B3As2Sb (Imm2), +2.4% biaxial strain in the (010) plane by DFT-r2SCAN => lowest Γ-point phonon frequency excluding acoustic modes (imaginary reported as negative) 145.4 cm^-1, directionally averaged lattice thermal conductivity κ_L at 300 K 225.8 W/m-K, direction-averaged lattice contribution to the thermal conductivity at 300 K with every element isotopically pure 280.2 W/m-K
Ca₄O₃S (No. 121), at 12 GPa by DFT-PBEsol => total (electronic + ionic) dielectric constant 10.4
Au₂AgIn₂Sn (No. 115) by DFT-r2SCAN => lattice parameter a 4.643 Å, c-axis length 6.439 Å, crystallographic density D_x 10.17 g/cm³, mean nearest-neighbour (NN) spacing 2.824 Å, shortest bond length from Sn to its first coordination sphere 2.820 Å, longest Sn–neighbour distance in the first coordination sphere 2.820 Å
MgYZn₂Pb (No. 119) by DFT-HSE06 => lowest Γ-point phonon frequency excluding acoustic modes (imaginary reported as negative) 67.33 cm^-1
Mg₂EuAs₂ (No. 164) by PBEsol+D3(BJ)+U => maximum site-projected spin moment 6.733 μB
Cd₂PtAg (No. 123) by r²SCAN+SOC => volume 17.8 Å³/atom
cubic KBH4 (F-43m) by DSH => calculated direct gap E_g,dir 10.21 eV
C₂CuN₂S₂ (No. 14) by HSE12s => net spin moment 0.14 μ_B/atom
Sn₃Ge₃S₂Te₄ (No. 8) by DFT-r2SCAN => Debye temperature Θ_D from the average sound velocity 196.0 K
Nb₃Ru₆In₂Ga (No. 71) by DFT (LDA) (remark: doubtful: it includes the strain energy of another functional's geometry) => alloy formation enthalpy from the Fm3̄m parent compounds NbRu₂Ga and NbRu₂In 6.816 meV atom⁻¹
Sr₂FeO₂F₂ (No. 139), -3.6% uniaxial strain along [110] by DFT-HSE06 => lowest Γ-point phonon frequency excluding acoustic modes (imaginary reported as negative) 118.4 cm^-1
Cd3SSe2 (P31m) by vdW-DF-cx => calculated band gap 0.79 eV
ZrSe (No. 129) by HSE06+D3(BJ) => near-Fermi-level density of states (DOS, window half-width ≈ 0.4 eV) 0.444 states/eV per atom
CuAu-type CuInS₂, +0.5% biaxial strain in the (001) plane by DFT-r2SCAN => volume 21.3 Å³/atom [observed: unstrained CuInS2 (I-42d): volume 21.20 Å³/atom (diffraction)]
Pb₂Zn₂Se₃Te (No. 8) by PET-OMAD-S (machine-learned potential) => volume 28.1 Å³/atom
SrSnS₂ (No. 8) by DFT-HSE06 => average distance from the S site to its 6 nearest neighbors 3.004 Å
Sb₄SSeTe₄ (No. 6) by rev-vdW-DF2 (remark: doubtful: it includes the strain energy of another functional's geometry) => formation energy from the elements -0.16 eV per atom
Zr₃Pd (No. 223) by mBEEF => volume 20.2 Å³/atom
KTl2TaO4 (Cm), -1.5% biaxial strain in the (001) plane, other dimensions held by DFT-r2SCAN => mean nearest-neighbour (NN) spacing 2.096 Å, shortest bond length from K to its first coordination sphere 2.607 Å, longest K–neighbour distance in the first coordination sphere 2.727 Å
hcp Al, +1.2% shear strain between [1-100] and [0001] by EAM (force field) => lowest Γ-point phonon frequency excluding acoustic modes (imaginary reported as negative) 122.3 cm^-1
NaBi2TaO6 (R3), +1.5% biaxial strain in the (10-10) plane by SevenNet-l3i5 (machine-learned potential) => volume 15.3 Å³/atom
CsN3 (R-3m) by PBEsol+D3(BJ) => volume 25.6 Å³/atom
Cu2HgTiSSe3 (Cm) by DFT-r2SCAN => average distance from the Ti site to its 4 nearest neighbors 2.389 Å
CdI2-type SiS2 (P-3m1), +0.5% uniaxial strain along [11-20] by BEEF-vdW => lowest Γ-point phonon frequency excluding acoustic modes (imaginary reported as negative) 224.7 cm^-1
Fr₂NbSeCl₅ (No. 107), -3% uniaxial strain along [001] by PET-MAD-S 1.6 (machine-learned potential) => volume 31.3 Å³/atom
ordered MgSe₀.₅Te₀.₅ (No. 156) by DFT-HSE06 => calculated band gap 2.63 eV
LaGa3Al4 (P4/mmm) by vdW-DF-cx => volume 20.1 Å³/atom
HfPtSe₃Te (No. 156), +1.5% biaxial strain in the (0001) plane by LDA+SOC => near-Fermi-level density of states (DOS, window half-width ≈ 0.2 eV) 0.230 states/eV per atom
FrLi3S2 (P-3m1) by DFT-PBEsol => Debye temperature Θ_D from the average sound velocity 130.4 K
Mn₃Pb (No. 194) by DFT-HSE06 (remark: doubtful) => volume 19.7 Å³/atom
Pt₅Pb₃ (No. 65), on the lattice of Rh5Pb3 by DFT-r2SCAN => calculated band gap 0.00 eV
ZrIrP (No. 216) by TASK => hole effective mass (harmonic mean over directions) 0.280 mₑ